DFT results

compound & space group & case & method & remark & mean atomic volume [A^3/atom] & experimental value \\
\hline
rhombohedral InGaPSb & R3m & +3.6% uniaxial strain along [0001] & r²SCAN+rVV10 & - & 27.6 & - \\
rhombohedral In$_2$Ga$_3$Sb$_3$As$_2$ & R3m & - & PBEsol & - & 28.5 & - \\
orthorhombic Sb$_2$SiO$_5$ & Cmc2$_1$ & - & HSE06 & doubtful: it relaxed to a cell whose proportions differ from the given one's by over 8% & 13.9 & - \\
tetragonal TaNb$_2$W$_3$ & P4/mmm & - & HSE06 & - & 16.7 & - \\
rhombohedral ScInSb$_2$Se$_6$ & R3m & - & rVV10 & - & 27.0 & - \\
tetragonal CaCd$_2$Ag$_2$ & I4/mmm & - & MS-B86bl & - & 23.9 & - \\
orthorhombic Al$_3$Ga$_2$P$_3$Se$_3$ & Pmm2 & - & MACE-MPA-0 (machine-learned potential) & - & 22.9 & - \\
CdHg3ZnS5 & R3m & at 2 GPa & AM05 & - & 23.5 & - \\
L12 ZrRh$_3$ & - & - & SCAN & - & 15.0 & volume = 15.06 Å³/atom (diffraction) \\
tetragonal Al$_2$TeSe$_4$ & I4/m & at 0.5 GPa & PET-OMat-S (machine-learned potential) & - & 27.7 & - \\
rhombohedral ZrTeHCl & R3m & - & SevenNet-0+D3(BJ) (machine-learned potential) & - & 18.9 & - \\
rhombohedral Co$_3$PtGeSi$_3$ & R3 & - & r²SCAN+rVV10 & - & 11.7 & - \\
antiperovskite Sc$_3$BPb & - & - & PET-OMAD-S (machine-learned potential) & - & 19.8 & volume = 19.75 Å³/atom (diffraction) \\
rhombohedral BaTl$_2$As$_2$ & R$\bar{3}$m & - & PBEsol & - & 31.1 & - \\
VTaGe4 & C2/m & - & r²SCAN+SOC & - & 15.3 & - \\
trigonal Se & - & - & r²SCAN+D3(BJ) & - & 27.0 & volume = 27.26 Å³/atom (diffraction) \\